| formula | symmetry | case | observed | functional | remark | result |
|---|---|---|---|---|---|---|
| orthorhombic Ga4O4TeSe | Cmmm | - | - | r2SCAN | - | formation energy from the elements -1.01 eV per atom |
| Li4OI2 | - | atomically thin sheet, ε_biax = +1.5% in plane | - | HSE06 | - | valence band maximum below the vacuum level 6.67 eV |
| hexagonal K5CuS3 | P-62m | - | - | r2SCAN | - | electron effective mass 0.34 mₑ |
| monoclinic AlGaPAs | C2 | - | - | PBEsol | - | volumetric mass density 3.911 g/cm^3; average nearest-neighbor distance 2.394 angstrom; a 7.863 angstrom; unit cell dimension b 22.25 angstrom; lattice constant c 5.560 angstrom; conventional unit cell angle β 135.0 deg |
| rhombohedral TiYSc2O6 | R32 | under 10 GPa pressure | - | PBE | - | V/N 11.6 Å³ per atom |
| antifluorite dipotassium monoxide | - | +1.6% axial strain in the [111] direction | - | AM05 | - | computed min. direct gap 2.531 eV |
| Li8HfO6 | R-3 | -2.4% biaxial strain in the (11-20) plane | - | PBE | - | computed E_gap 5.49 eV |
| monoclinic InGa2AlO6 | Cm | ε_biax = +1.6% in the (001) plane, all other strains zero | - | PBEsol | - | average nearest-neighbor distance 1.870 angstrom; minimum first-shell distance around Al 1.767 angstrom; longest Al bond length in the first coordination shell 1.827 angstrom |
| monoclinic LaYLu2O6 | Pm | - | - | revTPSS | doubtful | direction-averaged hole mass m_h (harmonic mean) 0.982 mₑ |
| LiTaO3 | Pnma | - | LiTaO3 (rhombohedral, R3c): formation enthalpy = -1416 kJ/mol, or -2.935 eV/atom (powder, 298 K, oxide melt solution calorimetry with thermochemical cycle) | MACE-MPA-0+D3(BJ) (machine-learned potential) | - | formation energy from the elements -2.82 eV per atom |
| rock-salt GeSe | Fm-3m | - | GeSe (Pnma): volume = 22.57 Å³/atom (diffraction) | r2SCAN | - | V/N 22.0 Å³ per atom |
| HfZrP2F2 | - | atomically thin sheet | - | PBE | doubtful | electron effective mass 0.51 mₑ |
| hexagonal Pt6TiSi2 | P-6 | (0001) plane strained biaxially by -1% | - | rSCAN | - | DOS near E_F (about ±0.2 eV) 0.206 states/eV per atom; strain energy per atom 1.841 meV per atom; mean in-plane stress (negative in compression) -2.046 GPa |
| tetragonal FeCo2CSn | P4/mmm | ε_biax = +1.5% in the (001) plane, all other strains zero | - | PET-OMat-S (machine-learned potential) | - | strain energy per atom 7.362 meV per atom; mean in-plane stress (negative in compression) 6.659 GPa |
| NbNiSi | F-43m | at 4.5 GPa | - | PET-OMAD-S (machine-learned potential) | - | lowest Γ-point phonon frequency excluding acoustic modes (imaginary reported as negative) 268.8 1/cm |
| Re | P63/mmc | +3% uniaxial strain along [0001] | - | PBE | - | V/N 15.2 Å³ per atom |
| orthorhombic KAuS | Cmcm | -0.8% axial strain in the [001] direction | unstrained KAuS (Cmcm): volume = 26.89 Å³/atom (diffraction) | r2SCAN | - | V/N 27.4 Å³ per atom |
| cubic MgYAuPb | F-43m | (001) plane strained biaxially by +2% | - | PBE | - | lowest Γ-point phonon frequency excluding acoustic modes (imaginary reported as negative) 53.44 1/cm |
| tetragonal lithium aluminum iodide | P-4m2 | - | - | PET-OMat-S+D3(BJ) (machine-learned potential) | - | formation energy from the elements -0.89 eV per atom |
| monoclinic HMnO2 | P2_1/c | +1.5% axial strain in the [100] direction | - | LDA | - | DOS near E_F (about ±0.4 eV) 0.426 states/eV per atom; electron spin polarization in an energy window around E_F -91.15 %; maximum spin magnetic moment on a single atom 1.872 μ_B; strain energy per atom 1.635 meV per atom; axial stress under uniaxial loading (tensile positive) 5.176 GPa |
| rhombohedral Zr2Ti2CN3 | R-3m | (0001) plane strained biaxially by +1.5% | - | r2SCAN | - | out-of-plane strain ε_⊥ for the (0001) orientation -1.001 % |
| L10 NiFe | P4/mmm | +1% axial strain in the [001] direction | - | EAM (force field) | - | lowest Γ-point phonon frequency excluding acoustic modes (imaginary reported as negative) 195.0 1/cm |
| Bi4S3Te3 | - | sheet, +1% uniaxial strain in its plane, at right angles to a shortest lattice vector | - | LDA | - | computed E_gap 0.94 eV |
| rhombohedral gallium monophosphide | R-3m | (11-20) plane strained biaxially by -1% | unstrained GaP (F-43m): electronic permittivity = 9.1 (optical dielectric constant), refractive index = 3.3 (at 1-2 THz) | PBEsol | doubtful | direction-averaged optical dielectric constant 12.51; mean long-wavelength refractive index 3.537 |
| orthorhombic TaNbO4 | Cmmm | under 10 GPa pressure | - | PBEsol | - | DOS near E_F (about ±0.2 eV) 0.445 states/eV per atom |
| triclinic Hf3ZrO8 | P1 | P1 chemical order, 41% hetero-pairs | - | PBEsol | - | volumetric mass density 9.181 g/cm^3; average nearest-neighbor distance 2.070 angstrom; a 6.680 angstrom; unit cell dimension b 7.257 angstrom; lattice constant c 7.257 angstrom |
| trigonal tin(IV) oxide | P3_221 | - | SnO2 (tetragonal): band gap = 3.6 eV (bulk value) | r2SCAN0 | - | computed E_gap 4.36 eV |
| trigonal MnZnS2 | P-3m1 | - | - | PBE | not the ground state | maximum spin magnetic moment on a single atom 4.289 μ_B |
| vacancy-ordered double perovskite cesium hexaiodotellurate(IV) | - | - | - | MACE-MPA-0+D3(BJ) (machine-learned potential) | - | Voigt–Reuss–Hill shear modulus 6.03 GPa; isotropic Young's modulus in the Voigt–Reuss–Hill (VRH) scheme 15.65 GPa; elastic stiffness coefficient c11 18.02 GPa; elastic stiffness coefficient c12 10.38 GPa; elastic stiffness coefficient c44 8.19 GPa; Poisson's ratio ν_H in the Hill approximation 0.298 |
| cubic Ba2SnTiO6 | Fm-3m | under 3 GPa pressure | - | PBEsol | - | Voigt–Reuss–Hill shear modulus 109.5 GPa; isotropic Young's modulus in the Voigt–Reuss–Hill (VRH) scheme 272.5 GPa; elastic stiffness coefficient c11 317.5 GPa; elastic stiffness coefficient c12 108.2 GPa; elastic stiffness coefficient c44 112.8 GPa |
| rhombohedral MgZnSiGeO6 | R3 | (0001) plane strained biaxially by +3% | - | PBEsol | doubtful | direction-averaged hole mass m_h (harmonic mean) 3.008 mₑ |
| hexagonal SnSi2 | P6/mmm | - | - | r2SCAN | doubtful: it includes the strain energy of another functional's geometry | structural energy difference relative to the P-3m1 form 372.6 meV per atom |